{"compound": "trigonal RbAl(SeO4)2", "space_group": "P-3m1, No. 164", "method": "r2SCAN meta-GGA", "conduction-band effective mass [m₀]": 0.52}
{"compound": "tetragonal FrAuPo2", "space_group": "P4/mbm, No. 127", "method": "HSE06 hybrid DFT", "calculated Eg^dir [eV]": 1.39, "calculated energy gap including spin-orbit interaction [eV]": 0.18, "calculated Eg^dir (with SOC) [eV]": 0.93}
{"compound": "monoclinic Y6GaSe5", "space_group": "C2/m, No. 12", "method": "r2SCAN meta-GGA", "mean imaginary dielectric constant ε₂ due to interband transitions at wavelengths of 800 to 2500 nm": 6.0}
{"compound": "tetragonal LaZn2Ge2", "space_group": "P4/nmm, No. 129", "method": "r2SCAN meta-GGA", "small-sphere absorption in water over the 400–700 nm range [μm²/μm³]": 12, "small-sphere absorption in water over the 700–1350 nm range [μm²/μm³]": 4.1}
{"compound": "orthorhombic silicon(IV) oxide (SiO2)", "space_group": "C222_1, No. 20", "observed": "volume 15.08 Å³/atom (diffraction)", "method": "r2SCAN meta-GGA", "V/N [Å³/atom]": 14.9}
{"compound": "monoclinic La8NiAu2", "space_group": "C2/m, No. 12", "method": "r2SCAN meta-GGA", "remark": "metallic, and in good metals electrons carry most of the heat", "ratio of bulk to shear moduli (K/G)": 2.67, "longitudinal speed of sound [km s⁻¹]": 2.67, "shear-wave speed cs [km s⁻¹]": 1.33, "average elastic wave velocity vm [km s⁻¹]": 1.50, "Debye temperature [K]": 143, "minimum phonon thermal conductivity [W/(m K)]": 0.31}
{"compound": "orthorhombic Th2AlSi2", "space_group": "Immm, No. 71", "method": "r2SCAN meta-GGA", "unscreened plasma energy of the conduction electrons [eV]": 4.22, "minimum principal-axis bare plasma energy ħω_p,min [eV]": 3.72, "lowest plasmon energy [eV]": 14.90, "localized surface plasmon resonance quality factor −ε1/ε2 at 633 nm": 0.01, "opaque-surface solar absorptance α_sol [%]": 40, "daylight transmission at 10 nm thickness [%]": 17}
{"compound": "monoclinic Ba8PdPtAu2", "space_group": "P2/m, No. 10", "method": "r2SCAN meta-GGA", "V/N [Å³/atom]": 46.7}
{"compound": "monoclinic NiFeNbO4F2", "space_group": "Pm, No. 6", "method": "r2SCAN+U", "formation energy per atom [eV per atom]": -2.39}
{"compound": "orthorhombic Sc2Au8Al", "space_group": "Immm, No. 71", "method": "r2SCAN meta-GGA", "ε1 at 633 nm": -4.6, "imaginary part of the relative permittivity at 633 nm": 21}
{"compound": "monoclinic Na4SnSi2Se6", "space_group": "C2, No. 5", "system": "119Sn nuclear gamma resonance (NGR) spectrum", "method": "r2SCAN meta-GGA", "isomer shift at Sn nuclei (CaSnO3 or SnO2 standard) [mm/s]": 4.03, "QS(Sn) [mm/s]": 0.05, "principal EFG component Vzz at the Sn site [×10²¹ V/m²]": -0.55, "(Vxx − Vyy)/Vzz at the Sn site": 0.53}
{"compound": "Sr2SnBiAs", "space_group": "P21/m", "method": "HSE06 hybrid DFT", "calculated Eg^dir [eV]": 0.81, "calculated energy gap including spin-orbit interaction [eV]": 0.21, "calculated Eg^dir (with SOC) [eV]": 0.63}
{"compound": "monoclinic ordered GeSe0.25S0.75", "space_group": "Pm, No. 6", "method": "r2SCAN+rVV10", "density ρ [g/cc]": 4.17}
{"compound": "Rb3K3CaBr8", "space_group": "R-3m", "method": "r2SCAN+rVV10", "V/N [Å³/atom]": 39.0}
{"compound": "trigonal CsFeAlH6", "space_group": "P312, No. 149", "method": "r2SCAN meta-GGA", "formation energy per atom [eV per atom]": -0.22}
{"compound": "monoclinic K2HfSe3", "space_group": "C2/m, No. 12", "method": "r2SCAN+rVV10", "electron effective mass for density of states calculations [m₀]": 3.1, "effective density of states in the conduction band at 300 K [cm^-3]": 1.4e+20, "energy distance from the lowest conduction band to the next [eV]": 0.05, "effective hole mass [m₀]": 0.90, "mh* (DOS) [m₀]": 1.4, "valence band effective density of states Nv at 300 K [cm^-3]": 4.1e+19}